Simulation summary

At the PBEsol level, CdTe: CdTe with 1 In and 1 P added, and 1 Cd and 2 Te removed, in charge state −2, structure 01c568 shows an energy relative to the initial configuration of 0.02 eV.

At the an optimally tuned hybrid with spin-orbit coupling level, Cl2O2Sr2Zn (space group I4/mmm, #139) shows a theoretical energy band gap of 4.20 eV. As measured, it has a band gap of 3.66 eV (powder, 295 K, diffuse reflectance).

According to r2SCAN, Al2B2O7Sr (space group Cmcm, #63) has a theoretical density of 3.40 g cm⁻³, an E_hull (compound itself excluded from the hull) of 21 meV per atom and a cohesive energy of 6.50 eV atom⁻¹.

At the HSE06+D3 level, ordered Ga0.5Al0.5P (space group R3m, #160) shows a magnetization M of 0.00 Bohr magnetons per atom.

At the r2SCAN level, Mn7Al10Pb2 (space group P4/nmm) shows a mean atomic volume of 16.2 Å³ per atom.

At the r2SCAN level, a (001) slab of Al2BaSn2 (space group I4/mmm, #139) shows an E_surf of 0.39 J/m².

At the r2SCAN level, Li2ZnH4 (space group Fd-3m) shows a magnetization M of 0.00 Bohr magnetons per atom.

At the r2SCAN level, lithium oxide bromide antiperovskite shows a magnetization M of 0.00 Bohr magnetons per atom.